Simulation summary

Formula; Space group; Case; Theory; Result; expt.
PdCoO2 delafossite; -; -; optB88-vdW; "density of states within about 0.2 eV of the Fermi level 0.190 states/eV per atom; mean Fermi velocity 4.527 10⁵ m/s"; -
BaMn2As2; I4/mmm; +1% biaxial strain in the (001) plane; DFT (PBEsol); "lattice constant a 4.050 Å; lattice constant c 12.90 Å; density 6.233 g/cm³; mean distance to the nearest neighbour 2.645 Å; shortest distance from Mn to its first shell of neighbours 2.457 Å; longest distance from Mn to its first shell of neighbours 2.457 Å"; unstrained BaMn2As2 (tetragonal ThCr2Si2-type, I4/mmm): a = 4.154, c = 13.415 Å (10 K, neutron powder diffraction)
AgZn2InSe4; Pm; biaxially strained by -3.6% in the (001) plane; DFT-LDA; "energy relative to the unstrained cell 18.72 meV/atom; mean in-plane stress, positive in tension -3.354 GPa"; -
Ti3W3Al2C4; P-3m1; -; DFT (PBEsol); volume 12.1 Å³/atom; -
Fe2AsI; -; two-dimensional crystal; HSE06 hybrid DFT; calculated band gap 0.00 eV; -
ordered W0.5Mo0.5Al5; P312; under 4 GPa; EAM (force field); volume 16.1 Å³/atom; -
Co2Ni2Ag; R-3m; -; DFT (PBEsol); volume 11.8 Å³/atom; -
ordered ZrVW0.5Mo0.5; C2/m; -; SevenNet-0 (machine-learned potential); lowest optical phonon at the zone centre (negative if imaginary) 52.81 cm⁻¹; -